{"compound": "L10 NiFe", "method": "EAM (force field)", "volume [Å³ per atom]": 10, "experiment": "volume 11.49 Å³/atom (diffraction)"}
{"compound": "intermetallic Mg₃Sc", "space_group": "P6₃/mmc, hexagonal", "method": "DFT-LDA", "volume [Å³ per atom]": 22}
{"compound": "ferroelectric LiTaO₃", "method": "GGA-PBEsol", "volume [Å³ per atom]": 10, "experiment": "volume 10.56 Å³/atom (diffraction)"}
{"compound": "rutile-type RhO₂", "method": "GGA-PBEsol", "volume [Å³ per atom]": 10}
{"compound": "Zn₅S₃Se₂", "space_group": "R3m, rhombohedral", "method": "Stillinger-Weber (force field)", "volume [Å³ per atom]": 21}
{"compound": "PbSnO3", "space_group": "Cmcm", "method": "GGA-PBEsol", "volume [Å³ per atom]": 14, "experiment": "PbSnO3 (Fd-3m): volume 15.39 Å³/atom (diffraction)"}
{"compound": "intermetallic Fe₃Pt₆Ni₂Ag", "space_group": "C2/m, monoclinic", "method": "MACE-MPA-0 (machine-learned potential)", "volume [Å³ per atom]": 14}
{"compound": "In₃P₂Sb", "space_group": "P3m1, trigonal", "method": "PET-OMAD-S (machine-learned potential)", "volume [Å³ per atom]": 28}
{"compound": "WTeMo₂O₁₂", "space_group": "I4mm, tetragonal", "method": "SevenNet-l3i5 (machine-learned potential)", "volume [Å³ per atom]": 14}
{"compound": "KTiPBr", "space_group": "R3m, rhombohedral", "method": "GGA-PBEsol", "volume [Å³ per atom]": 23}
{"compound": "Na₄MoWO₈ (sodium molybdenum tungsten oxide)", "space_group": "F4̄3m, cubic", "method": "PET-OMat-S (machine-learned potential)", "volume [Å³ per atom]": 14}
{"compound": "Nb₄C₅ (niobium carbide)", "space_group": "I4/m, tetragonal", "method": "GGA-PBEsol", "volume [Å³ per atom]": 12}